- RbC₂N₂I₃ (#59): HSE06 calculated widest DOS gap near the Fermi level EF 4.012 eV, calculated HOMO-LUMO gap 4.012 eV
- 2H-tungsten(IV) telluride: TASK calculated widest DOS gap near the Fermi level EF 1.147 eV, calculated HOMO-LUMO gap 1.147 eV; vs measured: WTe2 (1T' monolayer, Pmn21): band gap = 0.06 eV (monolayer, film, ARPES)
- Ca₄Te₃Se (#221): HISS calculated widest DOS gap near the Fermi level EF 2.821 eV, calculated HOMO-LUMO gap 2.821 eV
- In7P4Sb3 (P1), neutral Sb-on-P antisite (site 4 of 4), 28-atom cell: r2SCAN calculated widest DOS gap near the Fermi level EF 0.236 eV, calculated HOMO-LUMO gap 0.236 eV
- TaTiVO₆ (#102): SCAN+rVV10 calculated widest DOS gap near the Fermi level EF 0.998 eV, calculated HOMO-LUMO gap 0.651 eV
- Na₂FrSbS₄ (#121), substitutional P impurity at the Sb site, substituted fraction x = 1/4: HSE06 calculated widest DOS gap near the Fermi level EF 3.188 eV, calculated HOMO-LUMO gap 3.188 eV
- CsNaPtAs2 (C2/c), neutral As vacancy, 30-atom cell: DD-r2SCANH calculated widest DOS gap near the Fermi level EF 0.456 eV, calculated HOMO-LUMO gap 0.456 eV, net μ_spin per cell 1 μB, maximum spin magnetic moment on a single atom 0.171 μB
- Cd4Hg2Se5Te (P3m1), neutral Te vacancy, 48-atom cell: HSEsol calculated widest DOS gap near the Fermi level EF 0.727 eV, calculated HOMO-LUMO gap 0.727 eV
- silicon(IV) selenide (#14), substitutional Ir impurity at the Si site (site 2 of 2), substituted fraction x = 1/8: LDA calculated widest DOS gap near the Fermi level EF 0.318 eV, calculated HOMO-LUMO gap 0.000 eV; vs measured: undoped SiSe2 (phase not stated): band gap = 2.4 eV
- lead oxymolybdate (#12): r2SCAN+SOC calculated widest DOS gap near the Fermi level EF 3.047 eV, calculated HOMO-LUMO gap 3.047 eV; vs measured: band gap = 4.25 eV (single crystal, optical absorption edge)
- dipotassium cyanamide (#12), substitutional Ba impurity at the K site, substituted fraction x = 1/14: mBEEF calculated widest DOS gap near the Fermi level EF 3.933 eV, calculated HOMO-LUMO gap 0.000 eV
- Al₃GaIn₃P₇ (#44): HSE06 calculated widest DOS gap near the Fermi level EF 2.057 eV, calculated HOMO-LUMO gap 2.057 eV